DFT results

rev-vdW-DF2 run on TiBrClI2 (Cmmm), 1 + 1 superlattice finished: volume = 30.9 Å³/atom
r2SCAN run on tetragonal perovskite BaTiO₃ finished: volume = 12.9 Å³/atom; vs experiment: volume 12.81 Å³/atom (298 K, diffraction)
rev-vdW-DF2 run on triclinic InHSe (P1̄) finished: volume = 25.3 Å³/atom
PBEsol run on tetragonal SnPbTe₂ (P4/nmm), superlattice period 4 + 4 finished: volume = 32.3 Å³/atom